Computed values

PBEsol predicts that zinc-blende InP (space group F-43m) (+1% biaxial strain in the (110) plane) has an average volume per atom of 26 Å³ per atom. Experiment gives unstrained InP (F-43m) a volume of 25.27 Å³/atom (diffraction).
PBE gives rock-salt CaSe (space group Fm-3m) (+2% uniaxial strain along [001]) an average volume per atom of 27 Å³ per atom.
WC gives tetragonal lanthanum dicarbide (space group I4/mmm, #139) an average volume per atom of 17 Å³ per atom. Experiment gives it a volume of 16.95 Å³/atom (diffraction).
PBE gives TaMo3 intermetallic (space group Fm-3m, #225) an average volume per atom of 16 Å³ per atom.
PBEsol+D3 gives cubic barium fluoride (at 4 GPa) an average volume per atom of 18 Å³ per atom. As measured, BaF2 (Fm-3m) at ambient pressure has a volume of 19.86 Å³/atom (diffraction).
PBEsol gives In2PAs (space group R-3m, #166) an average volume per atom of 21 Å³ per atom.
PBEsol gives tetragonal diplatinum silicide (+1% biaxial strain in the (001) plane) an average volume per atom of 15 Å³ per atom. As measured, unstrained Pt2Si (I4/mmm) has a volume of 15.49 Å³/atom (diffraction).
PBEsol gives HfZrTiN3 (hafnium zirconium titanium nitride) (space group I4mm, #107) an average volume per atom of 11 Å³ per atom.
PET-OMAD-S (machine-learned potential) gives rock-salt yttrium antimonide an average volume per atom of 29 Å³ per atom. Measurements on it find a volume of 29.28 Å³/atom (diffraction).
RPBE predicts that beta-tin silicon has an average volume per atom of 16 Å³ per atom. When Si (Fd-3m) is measured, the volume is 20.02 Å³/atom (300 K, diffraction).
PBE+D3(BJ) predicts that NaZn3 (space group Pm-3m) has an average volume per atom of 17 Å³ per atom.
PBE predicts that antifluorite sodium selenide has an average volume per atom of 27 Å³ per atom. When Na2Se (Fm-3m) is measured, the volume is 26.31 Å³/atom (diffraction).